Computed values

In the lab, CdS (wurtzite, P63mc) at ambient pressure shows a bulk modulus of 62 GPa (298 K). At the DFT (PBEsol) level, zinc-blende CdS (2 GPa) shows a bulk modulus of 71 GPa. At the DFT (PBEsol) level, L12 YPt3 (space group Pm-3m) (-1% (001) biaxial strain) shows a density of states within about 0.2 eV of the Fermi level of 0.678 states/eV per atom, a mean Fermi velocity of 4.086 10⁵ m/s, a Drude plasma energy (mean over directions) of 5.020 eV, a Drude plasma energy (in the basal plane) of 5.033 eV, a Drude plasma energy (along c) of 4.994 eV and a resistivity times mean free path, ρλ (mean over directions) of 10.22 10⁻¹⁶ Ω m². According to PW91, Li3In2 (space group R-3m) has a density of states within about 0.2 eV of the Fermi level of 0.222 states/eV per atom. When KMgF3 (Pm-3m) at ambient pressure is measured, the thermal conductivity is 10 W/(m K) (295 K). According to PET-OMat-S (machine-learned potential), cubic perovskite KMgF3 (6 GPa) has a mean lattice thermal conductivity at 300 K of 8.483 W/(m K) and a mean lattice thermal conductivity at 300 K with a single isotope of each element of 8.576 W/(m K). According to DFT (PBEsol), SrGa2 (space group P6/mmm) has a volume of 25.0 Å³ per atom. According to MACE-MPA-0 (machine-learned potential), HfTaCN (space group P4/mmm) (remark: without LO-TO splitting) has a highest zone-center phonon of 528 cm⁻¹. According to DFT (PBEsol), RbW (space group Pm-3m) has a volume of 23.5 Å³ per atom. According to SevenNet-l3i5 (machine-learned potential), TiW3Al2C2 (space group P3m1) has a formation energy of -0.26 eV per atom. At the PBE+rVV10L level, NbGa3 (space group I4/mmm) shows a formation energy of -0.34 eV per atom. At the DFT (PBEsol) level, ordered Mo0.25W0.75 (space group Fm-3m) shows a volume of 15.6 Å³ per atom. According to DFT (r2SCAN), TiAl3-type TaGa3 (+1.2% (001) biaxial strain) (remark: doubtful) has a resistivity times mean free path, ρλ (along c) of 38.57 10⁻¹⁶ Ω m². When BP (F-43m) is measured, the smallest direct gap is 4.25 eV (film, photo- and electroreflectance). At the HSE06@PBE level, wurtzite BP (space group P6_3mc) (8 GPa) shows a theoretical smallest direct gap of 3.606 eV. When unstrained PtSn (P63/mmc) is measured, the volume is 19.81 Å³/atom (diffraction). According to DFT (PBE), NiAs-type PtSn (-1.2% (0001) biaxial strain) has a volume of 20.9 Å³ per atom. According to PET-OMAD-S (machine-learned potential), WSi3C4 (space group P3m1) has a shear modulus (Hill average) of 107.1 GPa, a Young's modulus (Hill average) of 276.7 GPa, an elastic constant C11 of 389.8 GPa, an elastic constant C12 of 125.3 GPa, an elastic constant C13 of 123.1 GPa and an elastic constant C33 of 473.6 GPa. At the PET-OMAD-S (machine-learned potential) level, NbTiMo2 (space group Cmmm) shows a bulk modulus of 185 GPa. Measurements on CaS (Fm-3m) find a volume of 23.03 Å³/atom (diffraction). According to DFT (LDA), rock-salt CaS (space group Fm-3m) has a volume of 21.5 Å³ per atom. In experiments on unstrained BN (hexagonal, P63/mmc), the band gap is 6.4 eV (approximate). At the HSE06@PBE level, BN (space group Fmm2) (-3% (010) biaxial strain) shows a theoretical band gap of 4.80 eV. According to DFT (PBEsol), NiCoSi2 (space group P4/mmm) has a resistivity from phonons at 300 K (in the basal plane) of 35.20 μΩ cm, a resistivity from phonons at 300 K (along c) of 34.45 μΩ cm, an electron-phonon coupling constant λ of 0.965 and an electrons' mean free path at 300 K of 3.559 nm. According to BLYP, NiPtAl (space group I4mm) has a density of states within about 0.2 eV of the Fermi level of 0.460 states/eV per atom and a mean Fermi velocity of 5.224 10⁵ m/s. According to DFT (r2SCAN), fluorite-type LuH2 (space group Fm-3m) (4 GPa) has an electron-phonon coupling constant λ of 0.318 and an electrons' mean free path at 300 K of 10.70 nm. At the DFT (PBEsol) level, omega-Ti (remark: doubtful: the average over energy may be far from the value at the Fermi level itself, and can even change the other way) shows a density of states within about 0.2 eV of the Fermi level of 0.968 states/eV per atom. As measured, unstrained PtGa2 (CaF2 type, Fm-3m) has a band gap of 0 eV (a metal, no gap). According to DFT (r2SCAN), fluorite-type PtGa2 (space group Fm-3m) (constrained to the AuGa2 lattice) has a theoretical band gap of 0.00 eV. At the PBE+D3(BJ) level, rock-salt LaS (space group Fm-3m) shows a density of states within about 0.2 eV of the Fermi level of 0.555 states/eV per atom and a mean Fermi velocity of 7.144 10⁵ m/s. According to PET-MAD-S 1.6 (machine-learned potential), AuAg2In (space group P-3m1) has a volume of 18.8 Å³ per atom.